DFT results

DFT-PBEsol gives RhCo7 (C2/m) a magnetic moment per atom of 1.53 μB per atom.
DFT-r2SCAN predicts that L10 NiPt (P4/mmm) (spins ferromagnetic) has a magnetic moment per atom of 0.64 μB per atom. In the lab, Ni0.5Pt0.5 (alloy, Fm-3m) shows a saturation moment per atom of 0.22 μB (average moment per atom).
DFT-PBE gives β-FeB (Pnma) (+1% biaxial strain in the (001) plane) a magnetic moment per atom of 0.60 μB per atom. Experiment gives unstrained FeB (Pnma) a saturation moment per atom of 0.56 μB (extrapolated to 0 K).
DFT (LDA) predicts that a sheet of BiVTe3 has a magnetic moment per atom of 0.40 μB per atom.
DFT-PBE predicts that NiFe intermetallic (Pm3̄m) has a magnetic moment per atom of 1.75 μB per atom. As measured, Fe0.5Ni0.5 (alloy, Fm-3m) has a saturation moment per atom of 1.56 μB (single crystal, 300 K, disordered, volume magnetization).
DFT-PBEsol predicts that FePdNi2 (R3m) has a magnetic moment per atom of 1.05 μB per atom.
DFT-PBE gives Fe2CoNi (P4/mmm) (-2.25% uniaxial strain along [100]) a magnetic moment per atom of 1.73 μB per atom.
DFT-PBE predicts that the strontium nickel phosphide SrNi₉P₅ (P6₃/mmc) has a magnetic moment per atom of 0.00 μB per atom.
PBE+rVV10L predicts that MnTiAsBi (P3m1) has a magnetic moment per atom of 0.87 μB per atom.
rSCAN predicts that the cesium copper fluoride Cs₂CuF₆ (Fm3̄m) (-4.5% biaxial strain in the (001) plane, other dimensions held) has a magnetic moment per atom of 0.11 μB per atom.
PBE+U gives the strontium titanium manganese oxide Sr₂TiMnO₆ (P4/mmm) (at 8 GPa) (remark: not the ground state) a magnetic moment per atom of 0.30 μB per atom.
PBEsol+U gives MnGeO₄ (Cmmm) (+1% biaxial strain in the (001) plane) a magnetic moment per atom of 0.00 μB per atom.
DFT-PBE gives the magnesium manganese fluoride MgMnF₄ (Cmmm) (+3% uniaxial strain along [010], other dimensions held) a magnetic moment per atom of 0.83 μB per atom.
rev-vdW-DF2 predicts that the vanadium platinum telluride VPtTe₄ (P2/m) (at 2 GPa) has a magnetic moment per atom of 0.26 μB per atom.
DFT-PBE predicts that Ta4Fe3Ni9 (P-6m2) has a magnetic moment per atom of 0.09 μB per atom.
DFT-r2SCAN predicts that PdCo₂Ni intermetallic (P2₁/m) has a magnetic moment per atom of 1.19 μB per atom.